CsNa$_2$VSe$_4$ (#121)
functional: GGA-PBEsol
bulk modulus B: 20 GPa

Pt$_6$GaGe (#121)
functional: TM
near-Fermi-level density of states (DOS, window half-width ≈ 0.2 eV): 0.556 states/eV per atom

Y$_5$ScFe$_2$O$_2$ (#38)
functional: SOGGA
remark: doubtful: it includes the strain energy of another functional's geometry
formation energy from the elements: -1.2 eV per atom

Fe$_2$MnPdNi$_4$ (#123)
functional: DFT-LDA
near-Fermi-level density of states (DOS, window half-width ≈ 0.2 eV): 1.323 states/eV per atom
spin polarization near the Fermi level: 2.89 %
G$_{VRH}$: 103.0 GPa
Young's modulus E in the Hill approximation: 265.3 GPa
elastic tensor component C$_{11}$: 279.6 GPa
elastic tensor component C$_{12}$: 174.6 GPa

LiO$_2$Cl (#63)
functional: GGA-PBEsol
elastic-constant Debye temperature T$_D$: 345.0 K

CoAuAl (#216)
functional: PBEsol+SOC
remark: not the ground state
magnetization M: 0.5 μ_B/atom

SrTeWO$_6$ (#143)
functional: GGA-PBEsol
remark: doubtful: two programs disagree under PBEsol
conduction-band effective mass: 7.12 mₑ

Rh$_4$CuAl$_3$ (#47), pressure: 4.5 GPa
functional: r2SCAN meta-GGA
V/N: 13 Å³/atom

CoAu$_5$In$_2$Bi$_2$ (#156), pressure: 0.5 GPa
functional: BEEF-vdW
V/N: 23 Å³/atom

Y$_2$O$_2$Te (yttrium oxytelluride) (#139), +2% (110) biaxial strain, out-of-plane dimension fixed
functional: HSE06 hybrid DFT
calculated E$_g$^dir: 2.894 eV
hole effective mass (harmonic mean over directions): 0.422 mₑ

Ga4AsTe3 (Cmmm)
functional: PET-OMAD-S (machine-learned potential)
V/N: 23 Å³/atom

Sr$_4$RhAg$_3$ (#166)
functional: PBEsol+DMFT
highest long-lived on-site d-electron moment in the paramagnetic (PM) phase: 0.022 Bohr magnetons
max. d-shell μ$_{inst}$: 0.908 Bohr magnetons
m*/m$_{band}$: 1.012

CaFeNiSi$_2$ (#5)
functional: HSE06 hybrid DFT
remark: doubtful: it includes the strain energy of another functional's geometry
formation energy from the elements: -0.3 eV per atom

Zr4PtCu (I422), +2% biaxial strain in the (100) plane
functional: WC
near-Fermi-level density of states (DOS, window half-width ≈ 0.2 eV): 1.143 states/eV per atom

Ba$_3$NiO$_4$ (#167), (0001)-plane biaxial strain: -0.5%
functional: GGA-PBEsol
maximum local spin moment: 1.242 Bohr magnetons
strain energy per atom: 0.576 meV/atom
mean biaxial stress (tension positive): -0.898 GPa

PbMgSe2 (Pmmn)
functional: HSE06 hybrid DFT
calculated E$_g$^dir: 1.962 eV

SiGe (#156)
functional: HSE06 hybrid DFT
V/N: 21 Å³/atom

HfZr$_2$S$_6$ (#162)
functional: evGW0@r2SCAN
calculated band gap E$_g$: 2.0 eV

Na$_2$AgRhCl$_6$ (#225)
functional: SCAN
remark: doubtful: it includes the strain energy of another functional's geometry
formation energy from the elements: -1.2 eV per atom

Na$_2$TeO$_4$ (sodium tellurate) (#139)
functional: r2SCAN meta-GGA
V/N: 13 Å³/atom
expt.: Na2TeO4 (Pbcn): volume = 13.22 Å³/atom (diffraction)

Mn$_5$SeTe$_4$ (#119), spin polarisation off
functional: mBEEF
remark: doubtful: it includes the strain energy of another functional's geometry
E − E$_{FM}$ (FM-initialized reference): 2454 meV per Mn atom

NbSe$_2$ (niobium diselenide) (#136)
functional: GGA-PBEsol
near-Fermi-level density of states (DOS, window half-width ≈ 0.2 eV): 0.579 states/eV per atom

CaLa$_2$PbO$_6$ (#148)
functional: GGA-PBEsol
lowest zone-centre optic mode frequency (negative when imaginary): 106.9 cm⁻¹
ε$_∞$ (isotropic average): 4.775
directionally averaged long-wavelength refractive index: 2.185
extraordinary minus ordinary refractive index: -0.044

L12 Fe$_3$Ge, (001)-plane biaxial strain: +3%
functional: r2SCAN+SOC
magnetization M: 2.0 μ_B/atom
expt.: unstrained Fe3Ge (cubic, Pm-3m): saturation moment per atom = 1.65 μB

Zr$_2$Cr$_2$AlC$_3$ (#194)
functional: PBEsol+DMFT
highest long-lived on-site d-electron moment in the paramagnetic (PM) phase: 1.181 Bohr magnetons
max. d-shell μ$_{inst}$: 2.228 Bohr magnetons
m*/m$_{band}$: 2.283

Ni$_4$BiSn$_2$Sb (#139)
functional: r2SCAN meta-GGA
density: 9.120 g/cm³
mean distance to the closest neighbouring atom: 2.600 Å
cell length a: 5.259 Å
c: 10.57 Å
average of the 6 shortest interatomic distances from the Bi site: 2.666 Å

AlB$_5$N$_6$ (#156), (10$\bar{1}$0)-plane biaxial strain: -2.4%
functional: GFN1-xTB (tight binding)
calculated band gap E$_g$: 1.2 eV

RbYbSe$_2$ (#194), lattice parameters set to KYbSe$_2$ values
functional: GGA-PBEsol
elastic tensor component C$_{33}$: 88.40 GPa
elastic tensor component C$_{44}$: 34.66 GPa
VRH Poisson's ratio: 0.266
polycrystalline P-wave velocity: 3.765 km s⁻¹
polycrystalline shear wave velocity: 2.126 km s⁻¹
elastic-constant Debye temperature T$_D$: 234.0 K

Mg$_2$PbSnSe$_4$ (#10)
functional: HSE06 hybrid DFT
density: 5.870 g/cm³
mean distance to the closest neighbouring atom: 2.837 Å
cell length a: 7.066 Å
unit cell dimension b: 4.081 Å
c: 7.170 Å
conventional unit cell angle β: 109.2 degrees

ZnI$_2$ (zinc iodide) (#166)
functional: LDA (VWN)
calculated E$_g$^dir: 1.882 eV
expt.: ZnI2 (I41/acd): band gap = 4.75 eV

FeCo$_3$Al$_4$ (#123)
functional: SevenNet-l3i5 (machine-learned potential)
V/N: 12 Å³/atom

Ti$_2$Co$_3$Al (#123)
functional: TPSS
remark: doubtful: it includes the strain energy of another functional's geometry
formation energy from the elements: -0.5 eV per atom